First-principles data

Q: What does PET-OMat-S (machine-learned potential) give for hexagonal PtS (P6_3/mmc)?
A: The atomic volume is 16.9 Å^3/atom.
When PtS (P42/mmc) is measured, the volume is 18.36 Å³/atom (diffraction).

Task: estimate the DFT-PBEsol result for ScGaN2 (Fd-3m).
Answer: atomic volume 10.3 Å^3/atom

Q: What does DFT-r2SCAN give for paratellurite (TeO2) (-3.6% [110] uniaxial strain)?
A: The atomic volume is 14.5 Å^3/atom.
When unstrained TeO2 (P41212) is measured, the volume is 14.70 Å³/atom (diffraction).

Q: What does MEAM (force field) give for rock-salt TiN (Fm-3m) (+3% biaxial strain in the (110) plane)?
A: The atomic volume is 10.0 Å^3/atom.
In the lab, unstrained TiN (Fm-3m) shows a volume of 9.49 Å³/atom (diffraction).

Task: estimate the DFT-r2SCAN result for monoclinic ordered Zn3Mo0.5W0.5N4 (Pm).
Answer: atomic volume 12.2 Å^3/atom

Task: estimate the rigid-ion Morse (force field) result for tetragonal SrCaTiSnO6 (I-4).
Answer: atomic volume 12.3 Å^3/atom

Q: What does DFT-PBE give for monoclinic ordered WGe0.75Si1.25 (Cm)?
A: The atomic volume is 14.3 Å^3/atom.

Q: What does MACE-MPA-0 (machine-learned potential) give for tetragonal Ni2Al5 (I4/mmm) (+2.4% [110] uniaxial strain)?
A: The atomic volume is 14.1 Å^3/atom.

Task: estimate the GFN1-xTB (tight binding) result for orthorhombic CGeSi4 (Imm2).
Answer: atomic volume 18.1 Å^3/atom

Task: estimate the WC result for BaMg2P2 (P-3m1) (+2.25% biaxial strain in the (0001) plane).
Answer: atomic volume 25.4 Å^3/atom

Q: What does PET-OMat-S (machine-learned potential) give for trigonal HfSi4C5 (P3m1)?
A: The atomic volume is 11.6 Å^3/atom.

Q: What does DFT-PBE give for monoclinic Pt2PdNiSi4 (Pm) (at 12 GPa)?
A: The atomic volume is 13.7 Å^3/atom.